Within GLLB-SC, ordered Sn₀.₅Ge₀.₅O₂ (Cmmm, No. 65) (biaxially strained by -1% in the (001) plane) is found to have a computed band gap Eg of 3.01 eV.
Within r2SCAN+rVV10, monoclinic indium monoselenide is found to have a computed band gap Eg of 0.87 eV. Measurements on InSe (layered) find a band gap of 1.29 eV (indirect).
Within PBE0@PBE, ordered Cd₀.₅Mg₀.₅Se (P3m1, No. 156) is found to have a computed band gap Eg of 2.83 eV.
open-framework silicon (Si24) (at 4 GPa) was studied in HSE06@PBE, where its computed band gap Eg equals 0.97 eV. Measurements on Si (Si24, Cmcm) at ambient pressure find a band gap of 1.35 eV (quasi-direct).
TlGaSeTe (P3m1, No. 156) (biaxially strained by -3.6% in the (0001) plane) was studied in TPSS, where its computed band gap Eg equals 0.00 eV.
ordered Mg₀.₅Zn₀.₅S₀.₂₅Te₀.₇₅ (Pm, No. 6) (biaxially strained by +1.6% in the (001) plane) was studied in HSE06@PBE, where its computed band gap Eg equals 1.35 eV.
CaZnO₂ (P-4m2, No. 115) (biaxially strained by +1.5% in the (001) plane) was studied in PBE0@PBE, where its computed band gap Eg equals 3.28 eV.
rhombohedral bismuth selenide (R-3m, No. 166) (at 6 GPa) was studied in PBE+D3(BJ), where its computed band gap Eg equals 0.00 eV. When Bi2Se3 (tetradymite, R-3m) at ambient pressure is measured, the band gap is 0.27 eV (298 K).
Within revPBE, Heusler Co₂FeIn (Fm-3m, No. 225) is found to have a computed band gap Eg of 0.00 eV.
Within PBE, γ-Si3N4 (Fd-3m) (+1.8% shear strain between [001] and [110]) is found to have a computed band gap Eg of 3.16 eV. Experimentally, unstrained Si3N4 (γ, spinel, Fd-3m) has a band gap of 5.05 eV.
Pb₂SnO₄ (lead-tin yellow type I) (I4/mmm, No. 139) was studied in PBEsol, where its computed band gap Eg equals 1.95 eV.
delafossite AgAlO2 (R-3m) was studied in rSCAN, where its computed band gap Eg equals 1.78 eV. When AgAlO2 (R-3m) is measured, the band gap is 3.2 eV (3-layer polytype, powder, diffuse reflectance).
ordered PbZr₀.₅Ti₀.₅O₃ (Pmm2, No. 25) (+1.5% biaxial strain in (010), no Poisson relaxation) was studied in HSE06 (remark: doubtful: the step to a band edge, which was taken from another method's bands, may not hold here), where its computed band gap Eg equals 3.62 eV.
PbZrN₂ (P3m1, No. 156) (at 6 GPa) was studied in HSEsol, where its computed band gap Eg equals 0.98 eV.
Within HSE06@PBE, WMoO6 (Cmm2) (+3% uniaxial strain along [001], other dimensions held) is found to have a computed band gap Eg of 2.62 eV.
Within PBEsol, WMo₂Si₆ (C222, No. 21) (-1% uniaxial strain parallel to [100]) is found to have a computed band gap Eg of 0.00 eV.
Within PBEsol+D3(BJ), ordered Sn₀.₅Si₀.₅O₂ (C2, No. 5) (at 4.5 GPa) is found to have a computed band gap Eg of 2.72 eV.
Within GLLB-SC, Sr₂CaMoO₆ (Fm-3m, No. 225) is found to have a computed band gap Eg of 4.12 eV. In experiments on Sr2CaMoO6 (P21/c), the optical gap is 2.7 eV (at room temperature, from the onset of optical absorption).
InSc₃O₆ (R-3, No. 148) was studied in optB86b-vdW, where its computed band gap Eg equals 3.80 eV.
Within HSE06, SnSi₁₁ (Cm, No. 8) (at 8 GPa) (remark: doubtful: the step to a band edge, which was taken from another method's bands, may not hold here) is found to have a computed band gap Eg of 0.43 eV.
Within HSE06@PBE, Zn₃S₂Se (P3m1, No. 156) is found to have a computed band gap Eg of 2.68 eV.
Within MS2, GePbCSn (Pmm2, No. 25) (at 4.5 GPa) is found to have a computed band gap Eg of 0.00 eV.
4H-SiC (P63mc) (started as P63mc (form 1)) was studied in HSE06@PBE, where its computed band gap Eg equals 3.16 eV. As measured, it has a band gap of 3.23 eV (4H, indirect).
Within HSE06@PBE, KLaZr2O6 (I-42m) (+1.6% biaxial strain in the (001) plane) is found to have a computed band gap Eg of 5.41 eV.